Measurements on CrO2 (P42/mnm) find a = 4.419, c = 2.912 Å (quoted from Porta et al.). optB86b-vdW gives rutile CrO2 (space group P42/mnm) an a-axis lattice constant of 4.415 Å and a c of 2.909 Å.
In the lab, Bi2ZnB2O7 (Pba2) shows a = 10.823, b = 11.016, c = 4.884 Å (293 K, diffraction, on the paper's own axes). vdW-DF3-opt2 gives bismuth zinc oxyborate (space group Pba2) an a-axis lattice constant of 10.845 Å, a b-axis lattice constant of 10.979 Å and a c of 4.918 Å.
Measurements on WO2 (P21/c) find a = 4.86, c = 2.77 Å (distorted rutile, rutile-type subcell of distorted structure, on the paper's own axes). DFT-r2SCAN predicts that monoclinic WO2 (space group P21/c) has an a-axis lattice constant of 5.563 Å, a b-axis lattice constant of 4.910 Å, a c of 5.672 Å and a β angle of 120.80 degrees.
Experimentally, Cd1 Cs2 Se8 Sn3 (P212121) has a = 7.934, b = 12.734, c = 18.539 Å (293 K, diffraction, on the paper's own axes). DFT-HSE06 gives Cd1 Cs2 Se8 Sn3 (space group P2$_1$2$_1$2$_1$) an a-axis lattice constant of 8.103 Å, a b-axis lattice constant of 13.693 Å and a c of 18.767 Å.
As measured, NaNO2 (Imm2) has a = 3.518, b = 5.382, c = 5.535 Å (120 K, on the paper's own axes). DFT-PBE predicts that ferroelectric sodium nitrite has an a-axis lattice constant of 3.660 Å, a b-axis lattice constant of 5.475 Å and a c of 5.617 Å.
DFT-r2SCAN gives W5B21 (space group P63/m) an a-axis lattice constant of 8.969 Å and a c of 6.346 Å.
In experiments on Bi2Hg3S2Cl8 (C2/m), a = 12.938, b = 7.383, c = 9.261 Å (on the paper's own axes). DFT-PBEsol gives Bi2Hg3S2Cl8 (space group C2/m) an a-axis lattice constant of 12.965 Å, a b-axis lattice constant of 7.435 Å, a c of 9.295 Å and a β angle of 117.78 degrees.
When Ga4 Mn1 (Im-3m) is measured, a = 5.596 Å (cubic PtHg4 type, 300 K, powder X-ray diffraction). optB86b-vdW predicts that Ga4 Mn1 (space group Im$\bar{3}$m) has an a-axis lattice constant of 5.566 Å.
Measurements on BiPS4 (Ibca) find a = 10.601, b = 11.112, c = 19.661 Å (diffraction, on the paper's own axes). DFT-HSE06 gives bismuth thiophosphate (space group Ibca) an a-axis lattice constant of 11.216 Å, a b-axis lattice constant of 10.700 Å and a c of 20.108 Å.
In the lab, Li2WO4 (R-3) shows a = 14.361, c = 9.602 Å (phenakite type, single crystal, X-ray diffraction). optB86b-vdW predicts that Li2WO4 (space group R-3) has an a-axis lattice constant of 14.398 Å and a c of 9.612 Å.
When K4Si23 (Pm-3n) is measured, a = 10.275 Å (clathrate I). vdW-DF3-opt2 predicts that K4Si23 (space group Pm-3n) has an a-axis lattice constant of 10.293 Å.
Experiment gives IrSi (Pnma) a = 5.558, b = 3.211, c = 6.273 Å (diffraction, on the paper's own axes). r2SCAN+D4 gives MnP-type IrSi (space group Pnma) an a-axis lattice constant of 5.532 Å, a b-axis lattice constant of 3.229 Å and a c of 6.266 Å.
Experimentally, YB2 (P6/mmm) has a = 3.304, c = 3.846 Å (AlB2 type). vdW-DF2 gives AlB2-type yttrium diboride an a-axis lattice constant of 3.323 Å and a c of 3.933 Å.
DFT-HSE06 predicts that Heusler Ru2HfSn (space group Fm-3m) has an a-axis lattice constant of 6.385 Å.
In the lab, CoNb2O6 (Pbcn) shows a = 14.134, b = 5.702, c = 5.038 Å (orthorhombic columbite, 2.5 K, Pbcn setting, diffraction, on the paper's own axes). DFT-r2SCAN predicts that cobalt niobate (space group Pbcn) has an a-axis lattice constant of 14.108 Å, a b-axis lattice constant of 5.724 Å and a c of 5.032 Å.
In the lab, CdIn2S4 (Fd-3m) shows a = 10.86 Å (spinel). r2SCANh predicts that CdIn2S4 (space group Fd-3m) has an a-axis lattice constant of 10.889 Å.
Experiment gives C2 Lu1 Ni1 (Amm2) a = 3.447, b = 4.473, c = 5.979 Å (orthorhombic CeNiC2-type, Amm2 setting, powder XRD, on the paper's own axes). revPBE+D3 gives C2 Lu1 Ni1 (space group Amm2) an a-axis lattice constant of 3.394 Å, a b-axis lattice constant of 4.464 Å and a c of 5.920 Å.
Experiment gives SrCrO4 (P21/c) a = 7.065, b = 7.376, c = 6.741 Å (monazite-type, P21/n setting, powder XRD, on the paper's own axes). revPBE+D3 predicts that strontium chromate (space group P2$_1$/c) has an a-axis lattice constant of 6.793 Å, a b-axis lattice constant of 7.448 Å, a c of 8.672 Å and a β angle of 126.64 degrees.
In the lab, KNbO3 (Pm-3m) shows a = 4.02 Å (E2_1 (perovskite type)). r2SCANh gives cubic perovskite potassium niobium oxide an a-axis lattice constant of 3.984 Å.
Experiment gives Re (P63/mmc) a = 2.761, c = 4.456 Å (295 K, x-ray diffraction). r2SCAN+D4 predicts that hcp rhenium (space group P6$_3$/mmc) has an a-axis lattice constant of 2.753 Å and a c of 4.455 Å.
As measured, NaNbO3 (Pbcm) has a = 5.503, b = 5.568, c = 15.516 Å (diffraction, on the paper's own axes). revPBE predicts that P-phase sodium niobium oxide has an a-axis lattice constant of 5.638 Å, a b-axis lattice constant of 5.723 Å and a c of 15.674 Å.
When I (Cmce) is measured, a = 7.159, b = 4.691, c = 9.801 Å (100 K, diffraction, on the paper's own axes). revTPSS gives orthorhombic iodine an a-axis lattice constant of 8.100 Å, a b-axis lattice constant of 4.527 Å and a c of 9.925 Å.
Measurements on Rh2S3 (Pbcn) find a = 8.462, b = 5.985, c = 6.138 Å (diffraction, on the paper's own axes). HSEsol predicts that bowieite (rhodium sesquisulfide) has an a-axis lattice constant of 8.376 Å, a b-axis lattice constant of 5.925 Å and a c of 6.084 Å.
As measured, Fe4N (Pm-3m) has a = 3.795 Å (antiperovskite, bulk). PBE+D3 predicts that γ′-Fe4N (space group Pm-3m) has an a-axis lattice constant of 3.756 Å.
In the lab, Cs2AgSbCl6 (Fm-3m) shows a = 10.664 Å (single crystal, 213 K, single-crystal X-ray diffraction). vdW-DF2 predicts that cesium silver antimony chloride double perovskite (space group Fm$\bar{3}$m) has an a-axis lattice constant of 11.007 Å.
Experimentally, CdP4 (P21/c) has a = 5.27, b = 5.19, c = 7.66 Å (X-ray diffraction, on the paper's own axes). DFT-r2SCAN gives cadmium tetraphosphide (space group P2$_1$/c) an a-axis lattice constant of 5.285 Å, a b-axis lattice constant of 5.174 Å, a c of 7.656 Å and a β angle of 99.37 degrees.
optB86b-vdW gives O11 Pb2 Se2 V2 (space group P$\bar{1}$) an a-axis lattice constant of 6.837 Å, a b-axis lattice constant of 7.182 Å, a c of 9.846 Å, a lattice angle α of 96.71 degrees, a β angle of 93.02 degrees and a unit cell angle ∠(a, b) of 95.36 degrees.
Experiment gives LaRhO3 (Pnma) a = 3.94 Å (perovskite, only a listed, on the paper's own axes). revPBE+D3 gives lanthanum rhodate (space group Pnma) an a-axis lattice constant of 5.812 Å, a b-axis lattice constant of 7.885 Å and a c of 5.469 Å.
In the lab, USi3 (Pm-3m) shows a = 4.04 Å (AuCu3 type, given as U-U distance). RPBE gives uranium trisilicide (space group Pm$\bar{3}$m) an a-axis lattice constant of 4.044 Å.
In the lab, Ag2SO4 (Fddd) shows a = 5.82 Å (oF56, on the paper's own axes). r2SCAN+D3 gives thenardite-type silver(I) sulfate an a-axis lattice constant of 5.530 Å, a b-axis lattice constant of 10.849 Å and a c of 12.548 Å.
In the lab, LiGaTe2 (I-42d) shows a = 6.338, c = 11.701 Å (chalcopyrite, 300 K, powder XRD). DFT-PBE predicts that chalcopyrite lithium gallium telluride has an a-axis lattice constant of 6.405 Å and a c of 11.990 Å.
Experimentally, Rb2S (Fm-3m) has a = 7.64 Å (CaF2 type (C1)). optB88-vdW gives antifluorite rubidium sulphide an a-axis lattice constant of 7.720 Å.